| Compound | Symmetry | System | Theory | Computed energy band gap [eV] | observed |
|---|---|---|---|---|---|
| hexagonal GaN | - | - | GW (G₀W₀@PBEsol) | 3.13 | band gap = 3.45 eV (hexagonal) |
| PtZrTiS6 | - | nanosheet | r²SCAN | 1.15 | - |
| ordered In0.125Ga0.875P | P3m1, #156 | (0001) biaxial strain, ε = +2% | r²SCAN | 1.07 | - |
| MgZn3O4 | P3m1 | +1.6% biaxial strain in the (0001) plane | HSE06@PBE | 2.99 | Mg0.25Zn0.75O (alloy, wurtzite, P63mc): band gap = 3.8 eV (film, 300 K, optical absorption) |